Simulation summary

| crystal | space group | case | theory | result | experiment |
|---|---|---|---|---|---|
| AlHf2Si2 | Immm | v_Al^0 defect, 30-atom cell | TM | N(E) within ~0.4 eV of EF 0.351 states/eV per atom | - |
| MnZn2AgS4 | I-42m | In_Zn defect, 1 in 8 | HSE06 | N(E) within ~0.4 eV of EF 0.221 states/eV per atom; spin polarization ratio near the Fermi energy 96.15 %; total spin magnetic moment of the cell 17 Bohr magnetons; largest single-site spin moment (m_max) 4.317 Bohr magnetons | - |
| TiAgZn6 | P4/mmm | Mg substituting for Ti, 1 in 4 | HSE06 | N(E) within ~0.4 eV of EF 0.277 states/eV per atom | - |
| Co6TaZrSc4 | I4/mmm | - | r2SCAN+rVV10 | N(E) within ~0.4 eV of EF 0.405 states/eV per atom; spin polarization ratio near the Fermi energy 53.45 %; largest single-site spin moment (m_max) 1.229 Bohr magnetons | - |
| Zr2S3 | R-3 | Sc substituting for Zr (site 2 of 3), 1 in 16 | r2SCAN+SOC | N(E) within ~0.4 eV of EF 0.405 states/eV per atom | - |
| AuRuNb | Cmcm | v_Nb^0 defect, 36-atom cell | GGA-PBEsol | N(E) within ~0.4 eV of EF 0.563 states/eV per atom | - |
| GaAgPdPt | P4mm | Zn_Pt defect, 10% Zn | r²SCAN | N(E) within ~0.4 eV of EF 0.287 states/eV per atom | - |
| NiSi | Pmmn | Ga_Si defect, 1 in 16 | GGA-PBEsol | N(E) within ~0.4 eV of EF 0.256 states/eV per atom | - |
| Ni2Co3Ru2 | R3m | Cu_Ru defect (next to 6 Co and 6 Ru), 25% Cu | GGA-PBEsol | N(E) within ~0.4 eV of EF 1.352 states/eV per atom; spin polarization ratio near the Fermi energy -32.96 %; total spin magnetic moment of the cell 10.37 Bohr magnetons; largest single-site spin moment (m_max) 1.674 Bohr magnetons | - |
| CaTi2O4 | Cmcm | Y substituting for Ca, 1 in 6 | HSE06 | N(E) within ~0.4 eV of EF 0.115 states/eV per atom | - |
| Al5Si | P31m | Ge_Si defect, 1 in 12 | optB88-vdW | N(E) within ~0.4 eV of EF 0.432 states/eV per atom | - |
| CoCr4InSe8 | I-4m2 | As_Se defect (next to 3 Cr and 1 In), 1 in 16 | HSE06 | N(E) within ~0.4 eV of EF 0.194 states/eV per atom; spin polarization ratio near the Fermi energy 88.74 %; total spin magnetic moment of the cell 18.86 Bohr magnetons; largest single-site spin moment (m_max) 3.233 Bohr magnetons | - |
| La8SiBi5 | I-4 | Si_Bi^0 defect (site 2 of 2), 28-atom cell | optPBE-vdW | N(E) within ~0.4 eV of EF 0.936 states/eV per atom | - |
| rock-salt BiU | - | - | LDA | N(E) within ~0.4 eV of EF 3.657 states/eV per atom; spin polarization ratio near the Fermi energy 84.75 %; largest single-site spin moment (m_max) 2.308 Bohr magnetons | ordered moment 3 μB (for U) |
| CsHg | P-1 | - | r2SCAN+SOC | N(E) within ~0.4 eV of EF 0.702 states/eV per atom | - |
| Sr3Au2Sn2 | C2/m | neutral Au-on-Sn antisite, 28-atom cell | GGA-PBEsol | N(E) within ~0.4 eV of EF 0.505 states/eV per atom | - |